Calculated properties

K2SrAs6 (Pa-3)
functional: hybrid DFT (HSE06)
calculated minimum vertical gap between the valence and conduction bands: 0.34 eV
ρ_calc: 3.75 g/cm^3

Ge2Si2OS7 (I41/a)
functional: hybrid DFT (HSE06)
calculated minimum vertical gap between the valence and conduction bands: 3.75 eV

B2CS (I-42d)
functional: hybrid DFT (HSE06)
calculated minimum vertical gap between the valence and conduction bands: 2.22 eV

SnGeTe2 (R3m)
functional: HSEsol
calculated minimum vertical gap between the valence and conduction bands: 0.69 eV
ρ_calc: 6.43 g/cm^3
E_hull (compound itself excluded from the hull): 23 meV/atom

cubic garnet Li3Nd3Te2O12
functional: hybrid DFT (HSE06)
remark: 4f levels left out
calculated minimum vertical gap between the valence and conduction bands: 5.31 eV

Ba4ZrO6 (R-3c)
functional: hybrid DFT (HSE06)
calculated minimum vertical gap between the valence and conduction bands: 4.58 eV
calculated electronic band gap Eg with SOC included: 4.57 eV

BaSrAgInP2H2 (Pmna)
functional: hybrid DFT (HSE06)
calculated minimum vertical gap between the valence and conduction bands: 1.75 eV

CuCmO2 (R-3m)
functional: r2SCAN+U
calculated minimum vertical gap between the valence and conduction bands: 2.59 eV
calculated electronic band gap Eg with SOC included: 2.14 eV

TlBaGaTe5 (I4/mcm)
functional: hybrid DFT (HSE06)
calculated minimum vertical gap between the valence and conduction bands: 0.24 eV
calculated electronic band gap Eg with SOC included: 0.00 eV

K2Cu3S2F (R-3m)
functional: hybrid DFT (HSE06)
calculated minimum vertical gap between the valence and conduction bands: 2.41 eV

MgCd2ZnSb4 (Pc)
functional: hybrid DFT (HSE06)
calculated minimum vertical gap between the valence and conduction bands: 0.78 eV
ρ_calc: 5.96 g/cm^3
E_hull (compound itself excluded from the hull): 24 meV/atom

SrErAl3SiO3N4 (P63mc)
functional: hybrid DFT (HSE06)
remark: 4f levels left out
calculated minimum vertical gap between the valence and conduction bands: 3.56 eV

TiNF (Pmn21), NM calculation
functional: DFT (r2SCAN)
calculated minimum vertical gap between the valence and conduction bands: 2.10 eV

Hf4Zr6Rh9AuSn2Bi8 (P-4)
functional: hybrid DFT (HSE06)
calculated minimum vertical gap between the valence and conduction bands: 1.26 eV

BeAl2SiS6 (Cmc21)
functional: HSE06+D3
calculated minimum vertical gap between the valence and conduction bands: 2.84 eV
ρ_calc: 2.72 g/cm^3
E_hull (compound itself excluded from the hull): 179 meV/atom

Te2Se (C2)
functional: r2SCAN+D3
calculated minimum vertical gap between the valence and conduction bands: 0.65 eV

WTeSe (P63mc)
functional: HSE06+D3
calculated minimum vertical gap between the valence and conduction bands: 1.92 eV
calculated electronic band gap Eg with SOC included: 0.87 eV
ρ_calc: 10.37 g/cm^3
E_hull (compound itself excluded from the hull): 28 meV/atom

La3YO6 (Ia-3)
functional: hybrid DFT (HSE06)
calculated minimum vertical gap between the valence and conduction bands: 4.80 eV
calculated electronic band gap Eg with SOC included: 4.54 eV
ρ_calc: 5.75 g/cm^3
E_hull (compound itself excluded from the hull): 21 meV/atom

Ba2SiS4 (Pnma)
functional: hybrid DFT (HSE06)
calculated minimum vertical gap between the valence and conduction bands: 4.09 eV
calculated electronic band gap Eg with SOC included: 4.08 eV

AgCd2GaS4 (Pmn21)
functional: HSE06+D3
calculated minimum vertical gap between the valence and conduction bands: 2.32 eV
ρ_calc: 4.85 g/cm^3
E_hull (compound itself excluded from the hull): 0 meV/atom
experiment: band gap 2.28 eV (single crystal, 297 K, optical absorption edge), density 4.726 g/cm³ (orthorhombic, X-ray density)

MgSn2As2S2 (R-3m)
functional: HSE06+D3
calculated minimum vertical gap between the valence and conduction bands: 1.71 eV
ρ_calc: 4.66 g/cm^3
E_hull (compound itself excluded from the hull): 78 meV/atom

CsGe8H (P21/m)
functional: hybrid DFT (HSE06)
calculated minimum vertical gap between the valence and conduction bands: 0.70 eV

AcCrS3 (Pnma)
functional: hybrid DFT (HSE06)
calculated minimum vertical gap between the valence and conduction bands: 2.01 eV
calculated electronic band gap Eg with SOC included: 1.99 eV
ρ_calc: 5.79 g/cm^3
E_hull (compound itself excluded from the hull): 20 meV/atom

Ga3W2Mo2Se11 (C2)
functional: r2SCAN+rVV10
calculated minimum vertical gap between the valence and conduction bands: 1.45 eV

Cu3Au3Ta2Se8 (R3m)
functional: hybrid DFT (HSE06)
calculated minimum vertical gap between the valence and conduction bands: 1.80 eV
ρ_calc: 7.04 g/cm^3
E_hull (compound itself excluded from the hull): 8 meV/atom

Ba3SnTe (Pnma)
functional: hybrid DFT (HSE06)
calculated minimum vertical gap between the valence and conduction bands: 0.74 eV

hexagonal GaTe (P63/mmc)
functional: HSE06+D3
calculated minimum vertical gap between the valence and conduction bands: 1.46 eV
ρ_calc: 5.69 g/cm^3
E_hull (compound itself excluded from the hull): 7 meV/atom
experiment: GaTe (P63/mmc): smallest direct gap 1.45 eV (film, optical transmission); GaTe (monoclinic, C2/m): density 5.44 g/cm³

BaGe2O5 (Pbam)
functional: hybrid DFT (HSE06)
calculated minimum vertical gap between the valence and conduction bands: 3.44 eV
ρ_calc: 5.99 g/cm^3
E_hull (compound itself excluded from the hull): 207 meV/atom

In2SbP (I-42d)
functional: hybrid DFT (HSE06)
calculated minimum vertical gap between the valence and conduction bands: 0.70 eV
ρ_calc: 5.30 g/cm^3
E_hull (compound itself excluded from the hull): 27 meV/atom

NaBiSe2 (P41212)
functional: hybrid DFT (HSE06)
calculated minimum vertical gap between the valence and conduction bands: 1.26 eV

PbZr2SnSe6 (R-3)
functional: DFT (r2SCAN)
calculated minimum vertical gap between the valence and conduction bands: 1.15 eV

stannite Ag2CdGeSe4 (I-42m)
functional: hybrid DFT (HSE06)
calculated minimum vertical gap between the valence and conduction bands: 0.85 eV